compound, symmetry, system, observed, method, remark, result
Pt3Cu2, P-3m1, -, -, SevenNet-0 (machine-learned potential), -, bulk modulus B 201 GPa
monoclinic ordered WS1.5Se0.5, #8, -, -, HSE06@PBE, -, theoretical electronic band gap 1.4 eV
Ni2SiO4 spinel, -, -, "Ni2SiO4 (Pnma): ordered moment 2.08 μB (for Ni, the larger of two sites' moments, at 2 K, by neutron diffraction, on a powder)", LDA, -, largest atomic spin magnetic moment 1.536 Bohr magnetons
monoclinic Sr2InSn, #11, -, -, OFR2, doubtful: it includes the strain energy of another functional's geometry, formation energy per atom -0.7 eV/atom
tetragonal Ca4GeSe5, #79, "F_i^{0} center, 30-atom cell, from the pure elements", -, HSE06, doubtful: it includes the strain energy of another functional's geometry, defect formation enthalpy ΔHf -2.3 eV
stannite Cu2ZnGeS4, -, "Pb_Zn center, 1 in 4", "undoped Cu2ZnGeS4 (stannite, I-42m): band gap 2.25 eV (300 K, direct)", HSE06, -, theoretical largest energy gap near the Fermi level 0.937 eV; theoretical HOMO-LUMO energy gap ΔEHL 0.937 eV
TiNiCuAl, F-43m, "(110) surface, 10.4 Å film", -, EAM (force field), -, E_surf 1.4 J m-2
SrAl2Te4, -, "(100) film, about 12 Å thick (on the ordered crystal's own axes), with Se for the outermost Te", -, GGA-PBEsol, -, electron affinity χ 3.5 eV